DFT results

| compound | symmetry | case | functional | remark | result | measured |
|---|---|---|---|---|---|---|
| Sc5Ga3 | C2/m | - | DFT (r2SCAN) | - | mean atomic volume 20.9 Å³ per atom | - |
| potassium tetrafluoromanganate(III) | #15 | - | r2SCAN+U | the magnetic order is undecided | magnetic moment per atom 0.67 μB/atom | - |
| Cr2Te3 | Ia-3 | - | DFT (r2SCAN) | - | maximum local magnetic moment 3.27 Bohr magnetons; net magnetization 0.53 T; unsigned degree of spin polarisation at E_F 100 %; FM stabilisation energy against the most favourable competing order 63 meV per magnetic atom | Cr2Te3 (P-31c): net moment = 0.8 μB/atom (from magnetisation measurements); Cr2Te3 (trigonal, Cr-deficient NiAs-type, P-31c): ordered moment = 2.6 μB (for Cr, neutron diffraction) |
| Fe2Co2Rh | R-3m | - | DFT (r2SCAN) | - | enthalpy of formation -0.13 eV per atom | - |
| B2ClO4Pr | #2 | - | DFT (r2SCAN) | 4f moments left out | magnetic moment per atom 0.00 μB/atom | - |
| Ir3LaOsY | #166 | - | DFT (r2SCAN) | - | maximum local magnetic moment 0.17 Bohr magnetons; net magnetization 0.03 T; unsigned degree of spin polarisation at E_F 8 %; FM stabilisation energy against the most favourable competing order 0.3 meV per magnetic atom | - |
| Na4NiO4 | #114 | - | DFT (r2SCAN) | - | enthalpy of formation -1.30 eV per atom | - |
| Y2NiPbP | P63/mmc | - | DFT (r2SCAN) | - | modulus of elasticity in shear 41 GPa; Young's modulus of elasticity 106 GPa | - |
| Mn2NbO3F3 | P21 | - | r2SCAN+U | - | maximum local magnetic moment 4.17 Bohr magnetons; net magnetization 0.00 T; FM stabilisation energy against the most favourable competing order -17 meV per magnetic atom | - |
| Bi2Mg5Pb | #164 | compare: mixture | PBE against the same mixture | - | PBE energy relative to the mixture of competing phases 19 meV/atom | - |
| lithium hexafluorobismuthate | #148 | - | DFT (r2SCAN) | - | enthalpy of formation -2.36 eV per atom | - |
| F6FeMg | #14 | - | r2SCAN+U | the magnetic order is undecided | maximum local magnetic moment 3.31 Bohr magnetons; net magnetization 0.00 T; FM stabilisation energy against the most favourable competing order -1 meV per magnetic atom | - |
| B2 PdZn | - | treated as non-magnetic | DFT (r2SCAN) | - | calculated density 10.25 g/cm^3; E_coh 3.37 eV per atom; total DOS at the Fermi energy 0.39 per eV per atom | - |
| half-Heusler CuMgSn | - | - | DFT (PBE) | - | calculated density 5.63 g/cm^3; decomposition energy ΔE_d (compound minus competing phases) -45 meV/atom; E_coh 2.91 eV per atom; total DOS at the Fermi energy 0.35 per eV per atom | - |
| NaNi3O5 | #11 | - | r2SCAN+U | - | mean atomic volume 9.5 Å³ per atom | - |
| MoNaO2 | #166 | - | DFT (r2SCAN) | - | mean atomic volume 10.5 Å³ per atom | - |
| NaTlTa2O6 | R-3 | - | DFT (r2SCAN) | - | magnetic moment per atom 0.00 μB/atom | - |
| KVP2S7 | C2 | - | DFT (r2SCAN) | - | enthalpy of formation -0.75 eV per atom | - |
| cubic perovskite lanthanum aluminate | - | - | hybrid DFT (HSE06) | - | calculated E_g (direct) 5.02 eV | LaAlO3 (perovskite, R-3c): band gap = 5.6 eV |
| K2N2O8Ti5 | #12 | - | r2SCAN+rVV10 | - | calculated density 3.68 g/cm^3; E_coh 6.21 eV per atom | - |
| Ac5Bi4CsS2 | #164 | - | optB86b-vdW | - | enthalpy of formation -1.34 eV per atom | - |
| Al3N5O3Si3 | #174 | - | DFT (r2SCAN) | - | calculated band gap 2.58 eV | - |
| CuBe2Cr3O12 | C2 | - | DFT (PBE) | - | maximum local magnetic moment 0.54 Bohr magnetons; net magnetization 0.04 T; unsigned degree of spin polarisation at E_F 100 %; FM stabilisation energy against the most favourable competing order 0.0 meV per magnetic atom | - |
| B4FeNi3Tm | #31 | - | DFT (PBE) | - | modulus of elasticity in shear 93.9 GPa; Young's modulus of elasticity 247 GPa | - |
| Ca4InLaMg4 | #123 | - | DFT (PBE) | - | enthalpy of formation -0.17 eV per atom | - |
| CrF2O4Re | #1 | - | r2SCAN+U | - | magnetic moment per atom 0.00 μB/atom | - |
| CuBC4N4 | P-43m | - | DFT (PBE) | - | magnetic moment per atom 0.00 μB/atom | - |
| I6LiMnTi | #146 | - | r2SCAN+U+rVV10 | the magnetic order is undecided | maximum local magnetic moment 4.61 Bohr magnetons; net magnetization 0.23 T; FM stabilisation energy against the most favourable competing order 0.0 meV per magnetic atom | - |
| BaGe4Ir4Sr | #123 | treated as non-magnetic | DFT (r2SCAN) | - | K_0 88 GPa | - |
| CsHgTe3Y | #63 | - | DFT (r2SCAN) | - | mean atomic volume 38.1 Å³ per atom | - |
| AsNPaRh | #129 | - | the learned potential PET-MAD, at its own relaxed structure and not DFT's | - | volume after relaxation with a machine learning potential 16.00 Å³ per atom; MLFF-predicted E_form after MLFF relaxation -1.481 eV per atom; energy relative to competing phases from a machine-learning potential at its own optimized geometries 19 meV/atom | - |
| IrK2O2 | #139 | - | DFT (r2SCAN) | - | enthalpy of formation -0.96 eV per atom | - |